DFT results

PET-MAD-S 1.6+D3(BJ) (machine-learned potential) run on Ga2InAs3 [#156], +1.6% biaxial strain in the (10-10) plane, other dimensions held finished: minimum optical phonon frequency ω_min at the Γ point (imaginary modes negative) = 47.69 cm^-1
HSE06 run on Mn2BaP2 [#139] (remark: not the ground state) finished: highest spin moment of any atom = 3.554 μB [lab value: ordered moment 4.2 μB (ThCr2Si2-type tetragonal, powder, for Mn, neutron diffraction)]
PBEsol run on columbite titanium(IV) oxide finished: density ρ = 4.355 g/cm^3, average distance from each atom to its closest neighbor = 1.868 Å, a-axis length = 4.539 Å, lattice constant b = 5.497 Å, unit-cell edge length c = 4.881 Å, mean bond length between the Ti site and its 7 nearest neighbours = 2.130 Å [lab value: density 4.37 g/cm³ (srilankite), a = 4.531, b = 5.501, c = 4.906 Å (powder, on the paper's own axes)]
PBE run on CdNiMn2 [#123] finished: total magnetic moment per atom = 2.06 Bohr magnetons per atom
vdW-DF-C09 run on PdCoNiMn [#99] finished: electronic DOS in a window of about ±0.2 eV centered on the Fermi energy = 1.026 states/eV per atom, average Fermi velocity = 2.463 10⁵ m/s, spin polarisation in the vicinity of the Fermi level = -63.42 %, highest spin moment of any atom = 3.558 μB
r2SCAN run on SnTi5N6 [#12] (remark: doubtful: it includes the strain energy of another functional's geometry) finished: formation energy per atom = -1.38 eV/atom
PBEsol run on Ba2HfZrO6 [P4/mmm] finished: electron effective mass = 0.50 mₑ
PBEsol run on ordered Sn0.25Ge0.25Si0.5O2 [#44] finished: largest Ge–ligand distance in the first coordination shell = 1.931 Å
PET-OMat-S (machine-learned potential) run on ordered Ba0.5Ca0.5NbO3 [#123], -1.5% biaxial strain in the (001) plane finished: ΔE vs. the undeformed cell = 7.370 meV/atom, mean biaxial stress (tension positive) = -5.841 GPa
PBEsol run on Al3InNAs3 [#8], +3% biaxial strain in the (001) plane finished: largest As–ligand distance in the first coordination shell = 2.685 Å, out-of-plane strain ε⊥ for the (001) orientation = -3.675 %
AM05 run on PbSnS2 [R-3m] finished: theoretical bandgap = 0.00 eV [lab value: PbSnS2 (Pnma): optical gap 1.05 eV]
PET-MAD-S 1.6 (machine-learned potential) run on ordered Ta0.2Nb0.8N [#38], -0.8% biaxial strain in the (001) plane finished: ΔE vs. the undeformed cell = 2.798 meV/atom, mean biaxial stress (tension positive) = -5.148 GPa